compound & symmetry & system & method & remark & result & experiment \\
\hline
anatase-type zirconia & - & - & GGA-PBEsol & - & lowest optical phonon at the zone centre (negative if imaginary) 121.8 cm⁻¹; mean electronic relative permittivity 4.476 & ZrO2 (tetragonal, P42/nmc): electronic permittivity 4.9 (average over directions) \\
K4AgAlSn2 & C2/m & - & revPBE & - & hole mass (harmonic mean over directions) 0.804 m_e & - \\
Sn2CGe & Pmm2 & - & GGA-PBE & - & lowest optical phonon at the zone centre (negative if imaginary) 54.79 cm⁻¹ & - \\
GaAl2As2Sb & Cm & - & HSE06@PBE & - & calculated band gap 1.35 eV & - \\
TaMoS4 & P-6m2 & +0.5% biaxial strain in the (0001) plane & PBE+D3(BJ) & without LO-TO splitting & highest zone-center phonon 444 cm⁻¹ & - \\
TeMoO6 & P4/mmm & - & MACE-MPA-0 (machine-learned potential) & - & lowest optical phonon at the zone centre (negative if imaginary) -223.8 cm⁻¹ & - \\
Zr3HfO8 & Pmm2 & [001] axis strained uniaxially by +1% & RPBE & - & electron effective mass 0.86 electron masses & - \\
cubic strontium titanate & - & in the BaTiO3 lattice & GGA-PBE & without LO-TO splitting & highest zone-center phonon 456 cm⁻¹ & unstrained SrTiO3 (cubic perovskite, Pm-3m): highest zone-centre phonon 546 cm⁻¹ (earlier experimental reports) \\
PdIr & R-3m & biaxial ε_∥ = +1.2%, (0001) plane & GGA-PBE & doubtful: the average over energy may be far from the value at the Fermi level itself, and can even change the other way & density of states within about 0.2 eV of the Fermi level 1.269 states/eV per atom & - \\
KLi7Fe2O6 & C2/m & - & PBE+U & - & magnetic moment 0.00 μB per atom & - \\
ZrTaGe2Si2 & C2 & - & r²SCAN & doubtful: it includes the strain energy of another functional's geometry & formation energy -0.39 eV per atom & - \\
SnO2 & Fd-3m & - & LDA & - & static dielectric constant 6.8 & SnO2 (P42/mnm): static permittivity 9 (ceramic) \\
Ga8Se5S3 & P3m1 & -4.5% biaxial strain in the (0001) plane, other dimensions held & PBE+D3(BJ) & - & calculated band gap 1.34 eV & - \\
MgCdSc4O8 & F-43m & - & MACE-MPA-0 (machine-learned potential) & - & shear modulus (Hill average) 59.79 GPa; Young's modulus (Hill average) 156.2 GPa; elastic constant C11 188.1 GPa; elastic constant C12 107.7 GPa; elastic constant C44 78.03 GPa; Poisson's ratio (Hill average) 0.306 & - \\
HfVSiGe & Pmm2 & +3.6% biaxial strain in the (001) plane, other dimensions held & GGA-PBE & - & density of states within about 0.2 eV of the Fermi level 0.599 states/eV per atom; energy relative to the unstrained cell 38.28 meV/atom; mean in-plane stress, positive in tension 9.683 GPa & - \\
Cs2Cu2Cl3Br3 & Cm & - & SCAN & - & calculated band gap 0.59 eV & - \\
BaPbZrHfO6 & Pmm2 & on the lattice of BaPbZrTiO6 & HSEsol & - & calculated band gap 4.62 eV & - \\
Li8PbO6 & R-3 & -0.8% uniaxial strain along [0001] & SevenNet-0+D3(BJ) (machine-learned potential) & - & volume 9.0 Å³ per atom & unstrained Li8PbO6 (R-3): volume 9.24 Å³/atom (diffraction) \\
ZrMoSe4 & - & sheet, +2% uniaxial strain in its plane, at right angles to a shortest lattice vector, other dimensions held & GGA-PBEsol & - & work function 5.69 eV & - \\
W2Mo & Cmme & biaxial ε_∥ = +1.2%, (001) plane & LDA & - & density of states within about 0.2 eV of the Fermi level 0.518 states/eV per atom; energy relative to the unstrained cell 6.748 meV/atom; mean in-plane stress, positive in tension 6.166 GPa & - \\
Cs4PtPdF12 & R-3m & - & PBE0@PBE & - & calculated band gap 4.56 eV & - \\
Al4P3As & Cm & -2.4% uniaxial strain along [010] & GGA-PBE & - & electron effective mass 0.33 electron masses & - \\
AgAuCu2Sn4 & P3m1 & - & GGA-PBE & - & volume 21.6 Å³ per atom & - \\
ZrRuN2 & R-3m & biaxial ε_∥ = +1%, (0001) plane & GGA-PBE & - & lowest optical phonon at the zone centre (negative if imaginary) 109.8 cm⁻¹ & - \\